crystal  symmetry  system  theory  remark  highest optical phonon frequency at Γ [cm⁻¹]  experiment
B5N2P2As  I-4m2  at 2.5 GPa  PET-OMat-S (machine-learned potential)  without LO-TO splitting  920  -
Ca2ZnO3  P21/m  -  PBEsol  without LO-TO splitting  529  -
Co1 Pt3  No. 221  -  r²SCAN  without LO-TO splitting  199  -
spinel GeSi2N4  -  P = 5 GPa  r²SCAN  without LO-TO splitting  977  -
Al2 Ga3 P4 Sb1  No. 160  -  r²SCAN  without LO-TO splitting  449  -
Mg3 Se1 Te2  No. 119  -  PBEsol  without LO-TO splitting  294  -
Ag2 As1 S4 Zn1  No. 121  -  PET-OMAD-S (machine-learned potential)  without LO-TO splitting  299  -
Rh2 Sc1 Zr1  No. 225  -  PET-OMAD-S (machine-learned potential)  without LO-TO splitting  241  -
Ga1 In1 O7 Zn4  No. 194  +2.4% equibiaxial strain in (0001)  r²SCAN  without LO-TO splitting  629  -
Hf1 O2  No. 137  P = 5 GPa  r²SCAN  without LO-TO splitting  702  Hf1 O2 (P21/c) at ambient pressure: highest zone-centre phonon 773 cm⁻¹ (Raman scattering)
Mg5Se2Te3  R3m  -  PBEsol  without LO-TO splitting  309  -
N2 Zr3  No. 166  P = 4.5 GPa  HSE06  without LO-TO splitting  519  -
Pb3SnSeTe3  P4/mmm  -  optB88-vdW  without LO-TO splitting  110  -
Co1 Cu1  No. 221  -  r²SCAN  without LO-TO splitting  273  -
Au4 Li1 Ni1  No. 123  -  PBEsol  without LO-TO splitting  391  -
Mo4 Ta1 W1  No. 65  -3% (010) biaxial strain, out-of-plane dimension fixed  EAM (force field)  without LO-TO splitting  293  -
GdCuOSe  P4/nmm  +0.75% uniaxial strain along [100]  MACE-MPA-0 (machine-learned potential)  without LO-TO splitting  470  -
GaCl3  R-3  at 3 GPa  r2SCAN+D3(BJ)  without LO-TO splitting  330  -
Zr2Ru  P-3m1  on the lattice of Ta2Ru  PET-MAD-S 1.6 (machine-learned potential)  without LO-TO splitting  257  -
Cu5 W1  No. 155  -  r²SCAN  without LO-TO splitting  237  -
Cl7 Rb1 Sc2  No. 65  +3% equibiaxial strain in (001)  PBEsol  without LO-TO splitting  274  -
Ca1 In1 Li1 Y1  No. 216  in the unit cell of CaLiScIn  SevenNet-l3i5 (machine-learned potential)  without LO-TO splitting  220  -
Al1 Co4 Nb1  No. 216  -  HSE06  without LO-TO splitting  398  -
As3 In5 O2 S1  No. 25  uniaxial strain ∥ [100]: +0.8%  r²SCAN  without LO-TO splitting  509  -
HfTa  Fd-3m  on the lattice of HfW  PET-OMAD-S (machine-learned potential)  without LO-TO splitting  167  -
As1 Ga1  -  -  Tersoff (force field)  without LO-TO splitting  349  highest zone-centre phonon 268.2 cm⁻¹ (far-infrared ellipsometry)
Bi1 Cd1 Sb1 Te1  No. 160  in the unit cell of CdInSbTe  PET-OMat-S (machine-learned potential)  without LO-TO splitting  165  -
Cu1 In1 Ni1 Pd1  No. 119  -  MACE-MPA-0 (machine-learned potential)  without LO-TO splitting  195  -
Mg1 Rh1 Sc1  No. 189  -  PBEsol  without LO-TO splitting  347  -
antiperovskite Ti3AlC  -  +2.4% (001) biaxial strain, out-of-plane dimension fixed  PET-MAD-S 1.6 (machine-learned potential)  without LO-TO splitting  660  -
stannite BeCu2SnSe4  No. 121  -  PET-OMat-S (machine-learned potential)  without LO-TO splitting  472  -
Cd3 Hg2 Se1 Te4  No. 160  -2.4% (10-10) biaxial strain, out-of-plane dimension fixed  PBEsol  without LO-TO splitting  174  -